Sn₂KCl₅ [I4/mcm], external pressure of 4 GPa; DFT-LDA (remark: doubtful); hole effective mass (harmonic mean over directions): 0.837 m_e
TiAs [Fm3̄m]; DFT (PBEsol); c44: 40.85 GPa; isotropic Poisson ratio (VRH): 0.275; speed of sound (longitudinal, polycrystalline): 6.000 km s⁻¹; shear sound speed (polycrystalline): 3.341 km s⁻¹; Debye temperature ΘD from the average sound velocity: 432.2 K
ZnNaHBr₂ [Pmmm]; HSE06@PBE; computed energy gap: 2.67 eV
CuAgEu₂As₂ [P6̄m2], keeping the Eu₂AgCuP₂ lattice; DFT (PBEsol); mean nearest-neighbour distance: 2.627 Å; ⟨d⟩ from the As site to its 3 NNs: 2.400 Å
VNbTaN₃ [P6̄m2], ordered, space group P6̄m2, 14% unlike pairs; LAK; computed energy gap: 0.00 eV
W₃C [Pnma], (010) in-plane biaxial strain of -0.8%; DFT (PBEsol); V/N: 12.8 Å3/atom
La3Ta2N3O4 [I-4m2], -2.25% uniaxial strain along [110]; r2SCAN+SOC; computed energy gap: 0.00 eV
TiAl₂PbO₆ [I4̄2m], external pressure of 10 GPa; DFT (PBE); me*: 1.42 m_e
Sn₂TiS₆ [P3̄m1], (0001) in-plane biaxial strain of +1.6%; PBE+D3(BJ); computed direct gap Eg,dir: 0.440 eV
tellurobismuthite (Bi₂Te₃); DFT-LDA; computed energy gap: 0.35 eV; vs measured: band gap = 0.15 eV (300 K)
CoFeB₂ [Pmn2₁], (001) in-plane biaxial strain of +3%; PET-OMat-S (machine-learned potential); energy difference ΔE with respect to the unstrained lattice: 19.44 meV atom⁻¹; mean biaxial stress (tension positive): 12.64 GPa
Mo₂VSi₆ [Fmmm], +3% biaxial strain parallel to (100), zero out-of-plane strain; RPBE; computed energy gap: 0.00 eV
GaAlN2 [Cm]; DFT (PBEsol); V/N: 10.9 Å3/atom
LaYAl2O6 [R32], +1.2% uniaxial strain along [11-20]; vdW-DF-cx (remark: doubtful: the cells may differ in a second way, such as a distortion that only some of them made, so their differences needn't come from the stated change); me*: 1.02 m_e
CsCl-type PdMg [Pm3̄m]; revPBE; V/N: 16.7 Å3/atom; vs measured: volume = 15.78 Å³/atom (diffraction)
TiZrSe₄, two-dimensional crystal, biaxial strain ε∥ = -0.5%; PET-MAD-S 1.6 (machine-learned potential); energy difference ΔE with respect to the unstrained lattice: 0.536 meV atom⁻¹; mean in-plane stress (σxx + σyy)/2 (negative in compression): -0.439 N/m
ZrSi₄GeN₈ [I4̄]; DFT (PBE); me*: 0.46 m_e
WTaCAl [R3m]; MACE-MPA-0 (machine-learned potential); K0: 177 GPa
RuFe [P4/mmm], uniaxial strain ∥ [100]: +0.5%; SevenNet-l3i5 (machine-learned potential); softest optical mode frequency at q = 0 (negative if unstable): 105.9 cm-1
WTaSe3Te [Imm2]; DFT (PBE) (remark: doubtful); density of states within about 0.4 eV of the Fermi energy: 0.407 states/eV per atom
NbTaO₄ [Pmmm], uniaxial strain ∥ [010]: +0.5%; rVV10; density of states within about 0.4 eV of the Fermi energy: 0.416 states/eV per atom
NbTaAsP [Pmm2], uniaxial strain ∥ [010]: -1.6%; PET-OMAD-S (machine-learned potential); V/N: 16.3 Å3/atom
Ni₂CoPtGe₂Si₂ [Pm]; r2SCAN meta-GGA; density of states within about 0.2 eV of the Fermi energy: 0.272 states/eV per atom
fluorite-type NiSi₂, (001) in-plane biaxial strain of -1.5%; DFT-LDA; V/N: 12.5 Å3/atom; vs measured: unstrained NiSi2 (Fm-3m): volume = 13.17 Å³/atom (diffraction)